First-principles data

vdW-DF-cx run on tetragonal Ba2 O6 Sn1 Ti1 (space group P4/mmm), uniaxially strained by +1% along [001] finished: theoretical min. direct gap = 2.415 eV
HSE run on trigonal C2 Ge1 Si1 (space group P3m1), ε_biax = -1% in the (0001) plane finished: theoretical min. direct gap = 4.251 eV
PBE0 run on cubic In1 Nb1 O6 Sr2 (space group Fm-3m), at the lattice parameters of Sr2InVO6 finished: theoretical min. direct gap = 6.383 eV
GGA-PBE run on CsAuSe (space group Cmcm) finished: theoretical min. direct gap = 1.946 eV
r²SCAN run on tetragonal Br2 Cs1 I1 Pb1 (space group P4/mmm) finished: theoretical min. direct gap = 1.795 eV
HSE06@PBE run on tetragonal Mg1 O2 Zn1 (space group P-4m2), strained +3% in shear between [100] and [001] finished: theoretical min. direct gap = 3.563 eV; vs experiment: Mg1 O2 Zn1 (alloy, P63mc): band gap 4.5 eV (film)
r2SCAN+rVV10 run on ScInN2 (space group I41/amd) finished: theoretical min. direct gap = 2.236 eV
PBE0@PBE run on orthorhombic Pb1 S1 Se1 Zn1 (space group Pmm2) finished: theoretical min. direct gap = 2.725 eV
GGA-PBEsol run on rhombohedral As5 Ga3 In2 (space group R3m), at the lattice parameters of In2Ga3P5 finished: theoretical min. direct gap = 0.299 eV; vs experiment: Ga0.6In0.4As (alloy, F-43m): band gap 0.9 eV (polycrystal, direct, n-type, extrapolated to 0 K, optical absorption)
HSE06@PBE run on monoclinic Cd4 Hg1 S5 (space group Cm) finished: theoretical min. direct gap = 1.647 eV
B3LYP run on rhombohedral Na1 Nb1 O3 (space group R3c) finished: theoretical min. direct gap = 4.548 eV; vs experiment: Na1 Nb1 O3 (Pbcm): smallest direct gap 4.45 eV (295 K, spectroscopic ellipsometry)
B3LYP run on HfZr3O8 (space group P-4m2) finished: theoretical min. direct gap = 6.062 eV
GW (G0W0 from PBEsol) run on trigonal Be1 S4 Zn3 (space group P3m1) finished: theoretical min. direct gap = 3.812 eV
HSE run on rutile SnO2 (space group P42/mnm), +0.75% uniaxial strain along [100] finished: theoretical min. direct gap = 2.824 eV; vs experiment: unstrained SnO2 (P42/mnm): optical gap 3.63 eV (powder, diffuse reflectance)
GW (G0W0 from PBE) run on fluorite CdF2 (space group Fm-3m) finished: theoretical min. direct gap = 6.497 eV; vs experiment: smallest direct gap 8.7 eV
r2SCAN+D3(BJ) run on trigonal Se (space group P3221), +1% biaxial strain in the (11-20) plane finished: theoretical min. direct gap = 0.620 eV; vs experiment: unstrained Se (P3221): smallest direct gap 1.95 eV (at an unstated temperature)
GW (G0W0 from PBE) run on WMoS2Te2 (space group P3m1), at 2 GPa finished: theoretical min. direct gap = 1.695 eV
HSE06@PBE run on GeSi3O8 (space group C2), +2.4% uniaxial strain along [010], other dimensions held finished: theoretical min. direct gap = 6.698 eV
GW (G0W0 from PBE) run on hexagonal S1 Se2 Y2 (space group P-6m2), ε_biax = +1% in the (0001) plane finished: theoretical min. direct gap = 2.809 eV
PBE+U run on trigonal Cu2 Ga1 O4 Sc1 (space group P-3m1), at the lattice parameters of Cu2GaAlO4 finished: theoretical min. direct gap = 2.579 eV
HSE06@PBE run on rhombohedral B1 Ga1 N2 (space group R3m), P = 5 GPa finished: theoretical min. direct gap = 4.911 eV
HSE03 run on orthorhombic C1 Cs1 N1 (space group Amm2) finished: theoretical min. direct gap = 6.498 eV
HSE06@PBE run on GeSi5C5Sn (space group R3), -1% biaxial strain in the (0001) plane finished: theoretical min. direct gap = 2.899 eV
HSE run on tetragonal Ge3 Si1 (space group P-4m2) finished: theoretical min. direct gap = 1.218 eV
rev-vdW-DF2 run on MoSeTe (space group P63mc) finished: theoretical min. direct gap = 1.239 eV
GFN1-xTB (tight binding) run on hexagonal BN, strained +5.4% in shear between [1-100] and [11-20] finished: theoretical min. direct gap = 3.358 eV; vs experiment: BN (hexagonal layered, P63/mmc): smallest direct gap 6.36 eV (film, 300 K, photocurrent excitation spectroscopy)
HSE06@PBE run on monoclinic Hf3 O8 Si1 (space group P2/m) finished: theoretical min. direct gap = 4.880 eV
HSE06@PBE run on trigonal Al3 Ga1 N4 (space group P3m1), ε_biax = -1.5% in the (0001) plane finished: theoretical min. direct gap = 4.773 eV; vs experiment: Al0.75Ga0.25N (alloy, wurtzite, P63mc): band gap 5.25 eV (film, 300 K, deep-UV photoluminescence)
WC run on monoclinic Mg1 O4 Zn3 (space group Pm), P = 6 GPa finished: theoretical min. direct gap = 1.254 eV; vs experiment: Mg0.25Zn0.75O (alloy, wurtzite, P63mc): band gap 3.8 eV (film, 300 K, optical absorption)
r2SCANh run on trigonal Ba2 F6 Mg1 (space group P-3m1) finished: theoretical min. direct gap = 7.175 eV
HSE run on tetragonal Cd3 S4 Te1 Zn2 (space group I-4m2) finished: theoretical min. direct gap = 1.607 eV
HSE06@PBE run on monoclinic Cs1 I8 Rb1 (space group Pc) finished: theoretical min. direct gap = 2.659 eV